First-principles data

| formula | symmetry | functional | remark | result | expt. |
|---|---|---|---|---|---|
| TbPO4 | I41/amd | vdW-DF-cx | - | volume 12.1 Å3/atom | volume = 12.13 Å³/atom (diffraction) |
| Ba2GdInSe5 | Cmc21 | rev-vdW-DF2 | - | Gd spin magnetic moment ms 6.88 Bohr magnetons | - |
| YAG (YAG) | No. 230 | rVV10 | - | a 12.141 angstrom | a = 12 Å (cubic) |
| wolframite indium niobate | - | optB88-vdW | - | theoretical band-gap energy 3.17 eV | - |
| scheelite-type BaWO4 | I41/a | r2SCAN0 | without LO-TO splitting | highest-frequency Γ mode without LO–TO splitting 978 1/cm | highest zone-centre phonon = 924 cm⁻¹ (scheelite, tetragonal, powder, Raman) |
| α-alumina | No. 167 | r²SCAN | - | theoretical min. direct gap 7.14 eV | band gap = 9.0 eV (α (corundum), approximate value) |
| C15 NbCr2 | Fd-3m | r2SCAN+rVV10 | - | crystal cohesive energy 4.62 eV per atom | - |
| Pd2MnSn | Fm-3m | rVV10 | - | Mn spin magnetic moment ms 3.91 Bohr magnetons | ordered moment = 4.23 μB (for Mn, magnetic and neutron diffraction study) |
| triiron phosphide | No. 82 | LAK | - | a 9.259 angstrom; cell length c 4.713 angstrom | a = 9.108, c = 4.455 Å (body-centred tetragonal, X-ray diffraction) |
| indium(III) telluride | No. 44 | AM05 | - | formation energy -0.28 eV per atom | In2Te3 (F-43m): formation enthalpy = -191.6 kJ/mol (298.15 K) |
| Ce3Ga3Ge2O10S3 | No. 190 | vdW-DF3-opt2 | - | a 10.113 angstrom; cell length c 7.375 angstrom | - |
| kagome Fe3Sn2 | R-3m | LAK | - | Fe spin magnetic moment ms 2.97 Bohr magnetons | ordered moment = 2.02 μB (rhombohedral, for Fe, 4.2 K) |